DFT results

Q: What does DFT (r2SCAN) give for SrCa4Ag5 [P4/mmm]?
A: The bulk modulus K is 38 GPa.

Task: estimate the DFT (r2SCAN) result for CaCu2O3 [Pmmn].
Answer: a 4.074 Å, b 10.12 Å, lattice constant c 3.548 Å, ρ 4.885 g/cc, average nearest-neighbor distance 1.926 Å and minimum first-shell coordination distance d_min of Cu 1.855 Å
Measurements on it find a = 9.946, b = 4.079, c = 3.46 Å (on the paper's own axes).

Task: estimate the DFT-PBEsol result for Sr3SiO [Pnma] (+2.4% biaxial strain in the (001) plane, other dimensions held).
Answer: electron effective mass 0.16 m₀

Task: estimate the HSE06+D3(BJ) result for C4H5F2NO2 [P21/c] (1.5 GPa).
Answer: calculated energy band gap 7.2 eV

Task: estimate the DFT (r2SCAN) result for Fe2Mn2Pd3 [R3m] (remark: not the ground state).
Answer: density of states within about 0.2 eV of the Fermi energy 0.524 states/eV per atom, spin polarisation near the Fermi level -44.17 % and largest atomic spin magnetic moment 3.850 Bohr magnetons

Q: What does GAM give for V3Fe4 [I4/mmm] (remark: doubtful)?
A: The density of states within about 0.2 eV of the Fermi energy is 0.533 states/eV per atom, the spin polarisation near the Fermi level is -1.95 % and the largest atomic spin magnetic moment is 2.336 Bohr magnetons.

Q: What does DFT (r2SCAN) give for 21H-SiC [P3m1] (-1.5% biaxial strain in the (0001) plane)?
A: The average volume per atom is 10 A^3/atom.
Experiment gives unstrained SiC (R3m) a volume of 10.36 Å³/atom (diffraction).

Task: estimate the HSE12 result for MnN [I4/mmm] (+1% biaxial strain in the (001) plane).
Answer: calculated energy band gap 0.0 eV